Crystal, Space group, System, Theory, Remark, Result, experimental value
TeO₃, "R3̄c, no. 167", pressure: 15 GPa, HSE06@PBE, -, computed band gap 3.04 eV, "TeO3 (VF3-type rhombohedral (phase I, beta-TeO3), R-3c) at ambient pressure: band gap = 3.25 eV (powder)"
NiAs-type NbS, P63/mmc, +1% biaxial strain in the (0001) plane, GGA-PBEsol, without LO-TO splitting, highest zone-center phonon frequency 394 cm⁻¹, -
TiW2TaSi4, Pmm2, -, LDA, -, formation energy -0.29 eV per atom, -
SnLa2TiO6, R-3, -, GGA-PBE, -, volume 14.9 Å³ per atom, -